First-principles data

TiHf2VO8 (space group C222) (+2% biaxial strain in the (100) plane) was studied in DFT-r2SCAN, where its V/N equals 13 Å3/atom. CuCdGaS3 (space group Cc) (P1 order with 71% unlike pairs) was studied in SevenNet-0 (machine-learned potential), where its V/N equals 21 Å3/atom. Pd3Cu3Ga2 (space group Pmmm) was studied in DFT-r2SCAN, where its V/N equals 13 Å3/atom. Pd4Cu3Ge (space group I4/mmm) was studied in DFT-r2SCAN, where its V/N equals 14 Å3/atom. LiLa2AuO2S2 (space group P-4m2) was studied in DFT-HSE06, where its V/N equals 18 Å3/atom. Within PBE+U, Eu2Ta2O7 (space group Cmcm) is found to have a V/N of 14 Å3/atom. In experiments on Eu2Ta2O7 (Cmcm), the volume is 13.88 Å³/atom (diffraction). Zr5Bi4 (space group P63/mcm) was studied in DFT-PBEsol, where its V/N equals 23 Å3/atom. NbMo3CN3 (space group P3m1) (+0.8% biaxial strain in the (0001) plane) was studied in SevenNet-0 (machine-learned potential), where its V/N equals 11 Å3/atom. Within SevenNet-l3i5 (machine-learned potential), CoPd (space group Pmma) (+1.5% biaxial strain in the (001) plane) is found to have a V/N of 14 Å3/atom. RbGaHf2O6 (space group P4/mmm) was studied in DFT-PBEsol, where its V/N equals 14 Å3/atom. Within DFT (LDA), Cs6BiSbSe6 (space group R3m) is found to have a V/N of 37 Å3/atom. Within DFT-r2SCAN, GaAl7N2As6 (space group Pm) is found to have a V/N of 19 Å3/atom. Ir3CuAl4 (space group I4/mmm) (I4/mmm order with 50% unlike pairs) was studied in SevenNet-l3i5 (machine-learned potential), where its V/N equals 14 Å3/atom. Within DFT-r2SCAN, NpCuPO (space group P4/nmm) (+1.6% uniaxial strain along [001]) is found to have a V/N of 15 Å3/atom. Measurements on unstrained NpCuPO (P4/nmm) find a volume of 14.57 Å³/atom (100 K, diffraction). WAs (space group Pnma) (+3% biaxial strain in the (001) plane) was studied in DFT-r2SCAN, where its V/N equals 17 Å3/atom. Ba5Ga5Sn (space group P-6m2) was studied in DFT-HSE06, where its V/N equals 31 Å3/atom. Within DFT-PBEsol, Ba2Ag2S2Se (space group C2/m) is found to have a V/N of 27 Å3/atom. Zr4NbCN4 (space group R3m) was studied in DFT-PBEsol, where its V/N equals 12 Å3/atom. Within DFT-PBEsol, Hf2FeCo6 (space group C2/m) (+1% biaxial strain in the (010) plane) is found to have a V/N of 12 Å3/atom. Within PET-OMat-S (machine-learned potential), In3Ga4SbAs6 (space group Cm) (+2% biaxial strain in the (001) plane) is found to have a V/N of 28 Å3/atom. MnIr2Al4 (space group R-3m) was studied in DFT (LDA), where its V/N equals 14 Å3/atom. Within DFT-HSE06, Mg2AlSbN4 (space group Pmn21) (+0.75% uniaxial strain along [001]) is found to have a V/N of 13 Å3/atom. Within DFT-r2SCAN, Pr2Zr2O5S2 (space group I4/mmm) (remark: doubtful: the cell isn't fully relaxed) is found to have a V/N of 18 Å3/atom. MgCdGe2As4 (space group P1) was studied in SevenNet-l3i5+D3(BJ) (machine-learned potential), where its V/N equals 25 Å3/atom. Within MACE-MPA-0 (machine-learned potential), Ca2MgPt4Ge3 (space group P-4m2) is found to have a V/N of 19 Å3/atom. Within PET-OMat-S (machine-learned potential), HgBr3 (space group C2) is found to have a V/N of 44 Å3/atom. Within r2SCAN+D3(BJ), C7H3ClN2O2 (space group P-1) (+0.8% uniaxial strain along [010]) is found to have a V/N of 12 Å3/atom. When unstrained C7H3ClN2O2 (P-1) is measured, the volume is 12.91 Å³/atom (294 K, diffraction). Ca2ScIn3O8 (space group Cm) was studied in DFT-r2SCAN, where its V/N equals 12 Å3/atom. PbLaBiZrO6 (space group R3) was studied in DFT-r2SCAN, where its V/N equals 16 Å3/atom. VAg3 (space group I4/mmm) was studied in DFT-PBEsol (remark: not the ground state), where its V/N equals 16 Å3/atom. Within DFT (LDA), AlNb2Mo (space group Fm-3m) is found to have a V/N of 16 Å3/atom. Ta4Ir (space group I4/m) was studied in HSEsol, where its V/N equals 17 Å3/atom.